pyrite-type PtSb2 [Pa-3] was studied in r²SCAN+rVV10, where its calculated bandgap energy equals 0.0 eV. When PtSb2 (Pa-3) is measured, the band gap is 0.1 eV (pyrite, indirect, optical absorption).
C40 VSi2 was studied in PBE+D3, where its spin magnetic moment of V equals 0.00 μ_B.
Mn4Nb2O9 [P-3c1] was studied in HSE06+D3 (remark: D3 may have made this false; in its own antiferromagnetic order), where its net spin moment equals 0.0 Bohr magnetons per atom.
BaYb2CuO5 [Pnma] was studied in DFT (LDA), where its spin magnetic moment of Yb equals 0.66 μ_B and its spin magnetic moment of Cu equals 0.10 μ_B.
Within hybrid DFT (HSE06), Mn5Si3O12 [Ia-3d] is found to have a formation energy per atom of -2.4 eV/atom.
O'3-NaNiO2 [C2/m] was studied in optB86b-vdW, where its net spin moment equals 0.2 Bohr magnetons per atom.
CdCl2-type NiCl2 was studied in optB86b-vdW, where its cell volume per atom equals 19 A^3/atom. In the lab, NiCl2 (R-3m) shows a volume of 20.31 Å³/atom (diffraction).
MnSiO3 [P21/c] was studied in r²SCAN+D4, where its isotropic shear modulus equals 47.9 GPa, its E (polycrystalline average) equals 120 GPa, its polycrystalline Poisson's ratio ν equals 0.253, its elastic stiffness c11 equals 201 GPa, its elastic stiffness c12 equals 88.5 GPa and its elastic stiffness c13 equals 74.2 GPa.
Within DFT (LDA), jadarite (NaLiHSiB3O8) is found to have a bulk modulus of 62 GPa.
EuBiW2O9 [Pnma] (on the r2SCAN structure) was studied in LC-ωPBE, where its calculated bandgap energy equals 7.9 eV.
Within B3LYP, TlBiTe2 [R-3m] is found to have a calculated bandgap energy of 1.3 eV.
tetragonal Ni3P was studied in DFT (r2SCAN), where its formation energy per atom equals -0.4 eV/atom. Experimentally, it has a formation enthalpy of -210 kJ/mol (298 K, thermochemical tables).
rhombohedral Bi2Te3 [R-3m] (geometry: r2SCAN-rVV10) was studied in DD-r²SCANH, where its calculated minimum vertical gap between the valence and conduction bands equals 0.85 eV. Measurements on Bi2Te3 (R-3m) find a smallest direct gap of 0.18 eV.
rutile-type FeF2 was studied in r²SCAN-L, where its formation energy per atom equals -2.1 eV/atom. In the lab, it shows a formation enthalpy of -711.3 kJ/mol (298 K).
monoclinic NaSbS2 [C2/c] was studied in DFT (r2SCAN), where its cell volume per atom equals 24 A^3/atom. As measured, NaSbS2 (P-1) has a volume of 23.95 Å³/atom (diffraction).
Within LAK, calcite-type VBO3 [R-3c] is found to have a formation energy per atom of -2.7 eV/atom.
NdTe2 [P4/nmm] was studied in r²SCAN, corrected for spin-orbit coupling (remark: 4f levels left out), where its calculated bandgap energy equals 0.0 eV. Experimentally, it has a band gap of 0.48 eV.
Li2B4O7 [I41cd] was studied in optB86b-vdW, where its bulk modulus equals 42 GPa.
Na2SO3 [P-3] was studied in B3LYP, where its lattice constant a equals 5.498 angstrom and its unit-cell edge length c equals 6.202 angstrom. Experimentally, it has a = 5.451, c = 6.152 Å (hexagonal).
claudetite (As2O3) [P21/c] was studied in revTPSS, where its lattice constant a equals 4.551 angstrom, its cell length b equals 13.380 angstrom, its unit-cell edge length c equals 6.875 angstrom and its beta equals 126.89 degrees. Experiment gives it a = 4.546, b = 13.001 Å (X-ray diffraction, on the paper's own axes).
MgTe2O5 [Pbcn] was studied in r²SCAN+D4, where its calculated bandgap energy equals 2.7 eV.
ScAu [Pm-3m] was studied in PET-MAD (a learned potential that was trained on r²SCAN), at its own relaxed structure and not DFT's, where its formation energy per atom equals -0.9 eV/atom. Experiment gives ScAu (Pm-3m) a formation enthalpy of -152 kJ/mol.
rutile SnO2 [P42/mnm] was studied in MS2, where its elastic stiffness c33 equals 395 GPa, its elastic stiffness c44 equals 89.1 GPa and its elastic stiffness c66 equals 192 GPa. In the lab, it shows a C33 of 449.6 GPa (single crystal), a C44 of 103.1 GPa (cassiterite (rutile structure), 298 K) and a C66 of 207.4 GPa (cassiterite (rutile structure), 298 K).
Within hybrid DFT (HSE06), triclinic Ag2Mo2O7 (remark: it relaxed far from the starting structure; of the electrons alone, at long wavelengths) is found to have an optical index n of 2.05 and a Δn of 0.166.